Computed values

Ga4TeSe2S (P3m1) by r2SCAN+D3(BJ) -> volume 25.2 Å³/atom
CaHfCo5Ni5 (Cmm2, No. 35) by DFT (LDA) -> lattice constant a 4.712 Å, lattice constant b 8.103 Å, lattice constant c 7.676 Å, density 9.143 g/cm³, mean distance to the nearest neighbour 2.378 Å
Hf8C3N3 (C2/m, No. 12) by PET-OMAD-S (machine-learned potential) -> formation energy -1.30 eV/atom
MoSSe (P-6m2, No. 187) by PET-OMAD-S+D3(BJ) (machine-learned potential) (remark: without LO-TO splitting) -> highest zone-center phonon frequency 452 cm-1; vs observed: MoSSe (P3m1): highest zone-centre phonon 442 cm⁻¹ (film, 1 layer, 10 K, Raman)
niobium disulphide (NbS2) (P-3m1, No. 164) by vdW-DF-cx -> density of states within about 0.2 eV of the Fermi level 0.556 states/eV per atom, mean Fermi velocity 4.734 10⁵ m/s, shear modulus (Hill average) 40.73 GPa, Young's modulus (Hill average) 96.90 GPa, elastic constant C11 173.3 GPa, elastic constant C12 35.42 GPa
thiospinel iron thioindate by DFT-PBEsol -> bulk modulus 80 GPa
Al2PAs (R3m, No. 160), +1.5% uniaxial deformation along [11-20] by GFN1-xTB (tight binding) -> energy relative to the unstrained cell 1.305 meV/atom, uniaxial stress, positive in tension 1.283 GPa
Ba6SiGeO10 (I-42m, No. 121), under biaxial strain of +1% in the (110) plane by GLLB-SC -> mean electron effective mass 0.55 m_e
Sn4S2SeTe (Pm, No. 6), -1.5% (001) biaxial strain, out-of-plane dimension fixed by rev-vdW-DF2 -> mean distance to the nearest neighbour 2.726 Å, shortest distance from Se to its first shell of neighbours 2.760 Å, longest distance from Se to its first shell of neighbours 2.849 Å
ScGaN2 (R-3m, No. 166) by DFT-PBE -> volume 10.7 Å³/atom
iron(III) vanadate (FeVO4) (Cmcm, No. 63) by revTPSS (remark: not the ground state) -> largest spin moment on one atom 4.013 μB; vs observed: FeVO4 (P-1): ordered moment 4.51 μB (for Fe, the largest of three sites, along the ellipse's major axis, at 2 K, by neutron diffraction)
SnSSe, 2D sheet, in-plane εxx = εyy = +6% by PBE+D3 -> mean electron effective mass 0.40 m_e
Ir3Ni5Ge2Si6 (Pm, No. 6), under biaxial strain of +1% in the (001) plane by DFT-PBE -> lattice constant a 5.343 Å, lattice constant b 3.516 Å, lattice constant c 11.69 Å, density 8.948 g/cm³, mean distance to the nearest neighbour 2.351 Å, shortest distance from Ni to its first shell of neighbours 2.286 Å
half-Heusler MnPtSn (F-43m, No. 216) by DFT-r2SCAN (remark: without LO-TO splitting) -> highest zone-center phonon frequency 184 cm-1
Al2NP (P3m1, No. 156), under biaxial strain of -1.2% in the (10-10) plane by PET-MAD-S 1.6 (machine-learned potential) -> energy relative to the unstrained cell 3.444 meV/atom, mean in-plane stress, positive in tension -3.136 GPa
Fe2PtPdNi4 (Amm2, No. 38), -1% uniaxial deformation along [001] by PET-OMat-S (machine-learned potential) -> volume 12.3 Å³/atom
Sn4S7Se (R3m, No. 160) by PW91 -> calculated smallest direct gap 0.917 eV
FePt2 (I4/mmm) by DFT-r2SCAN (remark: without LO-TO splitting) -> highest zone-center phonon frequency 263 cm-1
LaY2ScO6 (Cm, No. 8) by MACE-MPA-0+D3(BJ) (machine-learned potential) (remark: without LO-TO splitting) -> highest zone-center phonon frequency 586 cm-1
titanium(III) chloride (TiCl3), 2D sheet by revPBE -> net magnetic moment 0.25 μB/atom
Ag4PdCoSn2 (Pm) by DFT-PBEsol -> density 10.41 g/cm³, mean distance to the nearest neighbour 2.777 Å, lattice constant a 4.809 Å, lattice constant b 4.608 Å, lattice constant c 6.005 Å, β of the conventional cell 90.35 °
Sr2TiRuO6 (I4/m, No. 87), under biaxial strain of -2% in the (110) plane by DFT-PBE -> volume 11.9 Å³/atom
TaMn2 Laves phase by MACE-MPA-0 (machine-learned potential) -> volume 13.0 Å³/atom; vs observed: volume 13.26 Å³/atom (diffraction)
Cu2O (Pn-3m), +1% uniaxial strain along [111] by rigid-ion Morse (force field) -> energy relative to the unstrained cell 0.219 meV/atom, uniaxial stress, positive in tension 0.535 GPa
NiCu (P-6m2) by DFT-PBEsol (remark: doubtful) -> density of states within about 0.2 eV of the Fermi level 0.839 states/eV per atom
SnSi5C6 (Cm) by GFN1-xTB (tight binding) -> hole mass (harmonic mean over directions) 1.243 m_e
BaNb2Bi2O11 (R-3m, No. 166) by DFT-HSE06 -> calculated smallest direct gap 2.159 eV
Tl3SbCl6 (Fm-3m, No. 225), pressurized to 6 GPa by DFT-PBE -> volume 29.5 Å³/atom
W6PtAl (Pm-3, No. 200) by DFT-PBEsol -> lattice constant a 4.970 Å, density 17.92 g/cm³, mean distance to the nearest neighbour 2.535 Å
rock-salt CsF (Fm-3m) by GW (G0W0@PBE) -> calculated smallest direct gap 8.598 eV
Mo3InTe3 (P63/m), +3% biaxial strain in the (0001) plane by DFT (LDA) -> energy relative to the unstrained cell 8.314 meV/atom, mean in-plane stress, positive in tension 1.753 GPa
cubic strontium titanium oxide (Pm-3m, No. 221) by DFT-PBE -> volume 12.3 Å³/atom; vs observed: volume 11.91 Å³/atom (diffraction)